{"formula": "Cd₅S₂Se₂Te", "sg": "I4̄m2, no. 119", "xc": "Stillinger-Weber (force field)", "volume per atom [A^3/atom]": 28}
{"formula": "NbMo₃S₈", "sg": "P6̄m2, no. 187", "xc": "GFN1-xTB (tight binding)", "remark": "doubtful: it relaxed to a cell whose proportions differ from the given one's by over 8%", "volume per atom [A^3/atom]": 17}
{"formula": "ST12 C", "xc": "MACE-MPA-0 (machine-learned potential)", "volume per atom [A^3/atom]": 5, "measured": "C (Fd-3m): volume 5.67 Å³/atom (293 K, diffraction)"}
{"formula": "NaLi₂CuO₂", "sg": "I4mm, no. 107", "xc": "DFT-PBEsol", "volume per atom [A^3/atom]": 12}
{"formula": "Li₂CaSiO₄", "sg": "I4̄2m, no. 121", "case": "under 2.5 GPa pressure", "xc": "rigid-ion Morse (force field)", "volume per atom [A^3/atom]": 10, "measured": "Li2CaSiO4 (I-42m) at ambient pressure: volume 10.33 Å³/atom (diffraction)"}
{"formula": "Mg₆S₂Se₃Te", "sg": "P3m1, no. 156", "xc": "DFT-PBEsol", "volume per atom [A^3/atom]": 26}
{"formula": "zinc-blende WC", "xc": "SCAN", "volume per atom [A^3/atom]": 13, "measured": "WC (P-6m2): volume 10.38 Å³/atom (300 K, diffraction)"}
{"formula": "Sc₂Nb₂AuCu", "sg": "Cm, no. 8", "case": "(001) in-plane biaxial strain of +0.75%", "xc": "PET-OMAD-S (machine-learned potential)", "volume per atom [A^3/atom]": 18}